orthorhombic Sb2Se3 (Pnma), 2D form, 2L | HSE06@PBE | electron affinity 4.04 eV [measured: Sb2Se3 (Pnma): electron affinity = 4.15 eV]
rhombohedral ScInAl2O6 (R3), substitutional Zn impurity at the Al site (site 2 of 2), 1 of 8 replaced | WC | M_tot per cell 1 μ_B | maximum local spin moment 0.101 μ_B
rhombohedral Al2PAs (R-3m) | PBE | electronic DOS in a window of about ±0.2 eV centered on the Fermi energy 0.327 states/eV per atom | average Fermi velocity 7.067 10⁵ m/s | shear modulus (VRH average) 47.30 GPa | Young's modulus (Voigt–Reuss–Hill average) 121.0 GPa | stiffness matrix element C11 152.7 GPa | stiffness matrix element C12 59.28 GPa
orthorhombic HfTiSi4(010) (Amm2), t_film = 3.6 Å | PET-OMAD-S (machine-learned potential) | surface energy 2.10 J m⁻²
monoclinic HfZrO4 (Pc) | MACE-MPA-0 (machine-learned potential) | mixing energy relative to HfO2 and ZrO2 in the Pca21 structure 1.941 meV atom⁻¹
cubic ZnTe(110), t_film = 6.6 Å | PBE | mean nearest-neighbour distance 2.622 Å | slab thickness d between the centres of the outermost atoms 4.697 Å | separation of the closest pair of atoms 2.607 Å
hexagonal Al2SSe (P-6m2) | PBE+D3(BJ) | stiffness matrix element C33 38.53 GPa | stiffness matrix element C44 8.96 GPa | highest zone-center phonon frequency of the computed cell 483.6 cm⁻¹
diamond cubic Si (Fd-3m), (001) surface, 10.9 Å film, hydrogen-capped | LDA | electron affinity 4.05 eV
orthorhombic CsKPO3F (Pnma) | PBEsol | average volume per atom 18.1 Å³/atom
YCI, 2D form | PBE | E_vac − E_F 4.44 eV
zinc-blende AlAs (F-43m) | MS2 | average volume per atom 23.0 Å³/atom [measured: volume = 22.67 Å³/atom (diffraction)]
monoclinic Ti2WMoSe4Te3S (Pm) | SCAN (remark: doubtful: it includes the strain energy of another functional's geometry) | mixing energy relative to W3MoSe4Te3S and Ti3MoSe4Te3S in the Pm structure 24.78 meV atom⁻¹
MnTe (P-3m1), Fe substituting for Mn, under -3% of biaxial strain in the (0001) plane, 1 in 18 | PET-OMat-S (machine-learned potential) | substitutional energy 0.47 eV
layered LiMoO2 (R-3m) | LDA | electronic DOS in a window of about ±0.2 eV centered on the Fermi energy 0.249 states/eV per atom | average Fermi velocity 6.765 10⁵ m/s
trigonal IrAsI (P3m1), 2D form, 4L | PBE+D3(BJ) (remark: doubtful) | E_vac − E_F 4.35 eV
orthorhombic TaWO4 (Cmmm), substitutional Cl impurity at the O site (next to 1 Ta and 2 W), Cl doping level: 25% | LDA (VWN) | electronic DOS in a window of about ±0.4 eV centered on the Fermi energy 0.395 states/eV per atom
trigonal Sn3SSe2 (P-3m1) | PBE (remark: doubtful: it includes the strain energy of another functional's geometry) | ΔH_f -0.41 eV atom⁻¹
ilmenite MgSnO3 | PBEsol | ΔH_f -2.14 eV atom⁻¹
rhombohedral HfSSe (R3m), 2D form, 2L | SevenNet-l3i5+D3(BJ) (machine-learned potential) | cleavage energy 0.43 J m⁻²
MgCdZn2S4 (P3m1), neutral Cd vacancy, under +1.5% of biaxial strain in the (0001) plane, 32-atom cell, from the pure elements | SevenNet-0+D3(BJ) (machine-learned potential) | E_f 3.13 eV
hexagonal MoC(10-10) (P63/mmc), t_film = 7.5 Å | PBE | E_vac − E_F 4.66 eV [measured: MoC (phase not stated): work function = 3.8 eV]
orthorhombic PdNi3 (Pmmm) | SevenNet-0 (machine-learned potential) | compression modulus 203 GPa
η2-AlCu, substitutional Sn impurity at the Al site (next to 6 Al and 6 Cu), Sn doping level: 20% | PBE | electronic DOS in a window of about ±0.4 eV centered on the Fermi energy 0.247 states/eV per atom
CdI2-type MgBr2, 2D form, 3L | r2SCAN+D3(BJ) | electron affinity 2.23 eV